First-principles data

rhombohedral germanium telluride, -0.75% biaxial strain in the (0001) plane | PBEsol (remark: without LO-TO splitting) | highest zone-center phonon frequency 127 cm-1; vs experimental value: unstrained GeTe (rhombohedral ferroelectric, R3m): highest zone-centre phonon 127 cm⁻¹ (Raman scattering)
SiC (silicon carbide) (space group P63/mmc) | r2SCAN (remark: doubtful) | energy relative to the Cm structure 29.08 meV/atom
Al2GaPAs2 (space group Cm), -2.25% biaxial strain in the (001) plane | r2SCAN | hole mass (harmonic mean over directions) 0.262 m_e
tetragonal PbTiO3 (space group P4mm) | LDA | computed band gap 1.52 eV